Calculated properties

Q: What does r2SCAN+rVV10 give for triclinic C₂₆H₁₈N₈O₆ [P1̄, No. 2]?
A: The avg. Bader vol. (C) is 8.8 Å³, the avg. Bader vol. (H) is 5.0 Å³, the avg. Bader vol. (O) is 16.7 Å³ and the avg. Bader vol. (N) is 15.1 Å³.

Q: What does r²SCAN give for monoclinic SrMoO₃(HAsO₄)·H₂O [C2/c, No. 15]?
A: The bulk/shear modulus ratio is 3.65, the longitudinal sound velocity v_L is 3.93 km s⁻¹, the transverse sound velocity is 1.76 km s⁻¹, the average sound velocity is 1.99 km s⁻¹, the Debye temperature θ_D is 257 K and the amorphous limit of the lattice thermal conductivity is 0.78 W/mK.

Q: What does r²SCAN give for MgRuPdSn [F-43m]?
A: The color coordinate L* is 73, the a* coordinate in CIELAB color space is 4, the color parameter b* is 10 and the CIELAB chroma is 11.

Task: estimate the r²SCAN result for rhombohedral CaAl₂O(BO₃)₂ [R32, No. 155].
Answer: 11 component of the elastic stiffness tensor in Voigt notation 202 GPa, 12 component of the elastic stiffness tensor in Voigt notation 66.5 GPa, 13 component of the elastic stiffness tensor in Voigt notation 54.9 GPa, 33 component of the elastic stiffness tensor in Voigt notation 160 GPa, 44 component of the elastic stiffness tensor in Voigt notation 14.4 GPa and 14 component of the elastic stiffness tensor in Voigt notation 10.3 GPa

Q: What does r²SCAN give for Sc5Pt4Sn [P4/mmm]?
A: The spectral position of the reflectivity minimum is 400 nm and the reflectivity at the bottom of the spectral dip is 29 %.

Task: estimate the r²SCAN result for orthorhombic URu₂Al₁₀ [Cmcm, No. 63] (remark: metallic, and in good metals electrons carry most of the heat).
Answer: bulk/shear modulus ratio 1.58, longitudinal sound velocity v_L 6.35 km s⁻¹, transverse sound velocity 3.72 km s⁻¹, average sound velocity 4.13 km s⁻¹, Debye temperature θ_D 487 K and amorphous limit of the lattice thermal conductivity 1.2 W/mK

Q: What does r2SCAN+rVV10 give for Ba2InZrSe5 [Cmc21]?
A: The avg. Bader vol. (Ba) is 26.7 Å³, the avg. Bader vol. (In) is 20.1 Å³, the avg. Bader vol. (Zr) is 16.0 Å³ and the avg. Bader vol. (Se) is 33.9 Å³.

Task: estimate the r2SCAN+rVV10 result for orthorhombic BaCa₂ZnSe₄ [Cmcm, No. 63].
Answer: average partial charge on barium by Bader partitioning 1.47 e, average partial charge on calcium by Bader partitioning 1.50 e, average partial charge on zinc by Bader partitioning 0.76 e and average partial charge on selenium by Bader partitioning -1.31 e

Q: What does r2SCAN+rVV10 give for monoclinic Ag₅AuTe₆ [C2/m, No. 12]?
A: The spectral position of the reflectivity minimum is 480 nm and the reflectivity at the bottom of the spectral dip is 15 %.

Q: What does r2SCAN+rVV10 give for orthorhombic BaHoAgSe₃ [Cmcm, No. 63]?
A: The Ag–Se nearest-neighbor distance is 2.60 angstrom, the Ho–Se nearest-neighbor distance is 2.88 angstrom and the Ba–Se nearest-neighbor distance is 3.22 angstrom.

Task: estimate the r²SCAN result for tetragonal Hf₆MoPd [I4/mmm, No. 139].
Answer: ρ × λ (worst axis) 17.6 ×10⁻¹⁶ Ω m²

Task: estimate the r2SCAN+rVV10 result for Na2SO4·8H2O [P-1].
Answer: electric field gradient (EFG) V_zz at sulfur nuclei 0.78 ×10²¹ V/m², asymmetry parameter η of the S EFG tensor 0.89, magnitude of e²qQ/h at the S site 1.31 MHz and highest pure quadrupole resonance frequency of sulfur 0.738 MHz

Task: estimate the r²SCAN result for ZrRuIrIn [F-43m].
Answer: avg. Bader vol. (Zr) 12.2 Å³, avg. Bader vol. (Ru) 18.6 Å³, avg. Bader vol. (Ir) 21.8 Å³ and avg. Bader vol. (In) 14.9 Å³

Task: estimate the HSE result for monoclinic C₈H₁₄K₂O₁₂ [P2₁/c, No. 14].
Answer: calculated lowest direct bandgap 6.22 eV and calculated band gap including spin-orbit coupling 6.16 eV

Q: What does r²SCAN give for cubic MgSO₄ [F4̄3m, No. 216]?
A: The B_0 is 68 GPa.
In the lab, MgSO4 (Cmcm) shows a bulk modulus of 64.11 GPa (neutron powder diffraction to 6.4 GPa at room temperature).

Task: estimate the r²SCAN result for tetragonal HfPt₈ [I4/mmm, No. 139].
Answer: DOS(E_F) (with SOC) 0.89 per eV per atom and E_coh (SOC) 5.79 eV per atom